Simulation summary

Ta2AlC MAX phase [P63/mmc]
functional: r2SCAN0
remark: without LO-TO splitting
ω_max(Γ): 695 cm-1

double perovskite Ba2CoWO6
functional: HSE06+D3
remark: in its own antiferromagnetic order
magnetic moment per atom: 0.00 μ_B/atom
expt.: saturation moment per atom 0.21 μB (in a saturating field, 1.6 K, pulsed-field magnetization)